First-principles data

Task: estimate the r2SCAN+rVV10 result for CsPaSb2 in R-3m.
Answer: volume per atom 39 A^3/atom

Task: estimate the r2SCAN+rVV10 result for Au2PuRbSb2 in P-3m1.
Answer: volume per atom 29 A^3/atom

Task: estimate the r2SCAN+rVV10 result for LaAgSe2 in R-3m.
Answer: volume per atom 26 A^3/atom

Q: What does DFT-r2SCAN give for Au3Ca2Si in Cm?
A: The volume per atom is 21 A^3/atom.

Q: What does DFT-r2SCAN give for Lu3C2H in Immm?
A: The volume per atom is 15 A^3/atom.

Task: estimate the DFT-r2SCAN result for Ce2La3N6Pu in C2/m.
Answer: volume per atom 17 A^3/atom

Q: What does r2SCAN+rVV10 give for CoSe4Ti in P2/m?
A: The volume per atom is 20 A^3/atom.

Q: What does r2SCAN+rVV10 give for C16H22Cl2N2O6PdS2 in P-1?
A: The volume per atom is 11 A^3/atom.

Task: estimate the DFT-r2SCAN result for PdAs2 in Pnnm.
Answer: volume per atom 19 A^3/atom
In the lab, PdAs2 (Pa-3) shows a volume of 17.87 Å³/atom (diffraction).

Q: What does DFT-r2SCAN give for Ba2PtRhSr6 in Fm-3m?
A: The volume per atom is 45 A^3/atom.

Task: estimate the DFT-r2SCAN result for Ni15CuSb4 in P4/mmm.
Answer: volume per atom 12 A^3/atom

Task: estimate the r2SCAN+rVV10 result for C15H17AgN2O2S in P-1.
Answer: volume per atom 10 A^3/atom

Task: estimate the r2SCAN+rVV10 result for As2Pb3S4Te2 in R-3m.
Answer: volume per atom 26 A^3/atom

Task: estimate the DFT-r2SCAN result for CeRuGeH2 in Cmcm.
Answer: volume per atom 13 A^3/atom

Task: estimate the DFT-r2SCAN result for Nd2Ni2In in P4/mbm.
Answer: volume per atom 22 A^3/atom

Task: estimate the DFT-r2SCAN result for Hf4NiZn in P4/mcc.
Answer: volume per atom 19 A^3/atom

Task: estimate the DFT-r2SCAN result for Ni3GeAs in Pmmn.
Answer: volume per atom 13 A^3/atom

Task: estimate the DFT-r2SCAN result for Pt5Rh4Ru in P4/mmm.
Answer: volume per atom 14 A^3/atom

Q: What does DFT-r2SCAN give for KN2Ta in I-42d?
A: The volume per atom is 18 A^3/atom.

Q: What does DFT-r2SCAN give for As2Ca2Pt in C2/m?
A: The volume per atom is 23 A^3/atom.

Task: estimate the DFT-r2SCAN result for As2Sc6SnTe3 in C2/m.
Answer: volume per atom 24 A^3/atom

Task: estimate the DFT-r2SCAN result for full-Heusler AlIr2Mn.
Answer: volume per atom 14 A^3/atom

Task: estimate the DFT-r2SCAN result for FeN4SrZr2 in Cmcm.
Answer: volume per atom 13 A^3/atom

Q: What does DFT-r2SCAN give for MoZr2 in C2/m?
A: The volume per atom is 20 A^3/atom.